First-principles data

orthorhombic BaZnOS (barium zinc oxysulfide) in Cmcm; B3LYP; atomic volume 20.5 Å³/atom; vs measured: volume 19.47 Å³/atom (240 K, diffraction)
beta-gallium sesquioxide; HSEsol; atomic volume 10.3 Å³/atom; vs measured: volume 10.44 Å³/atom (273 K, diffraction)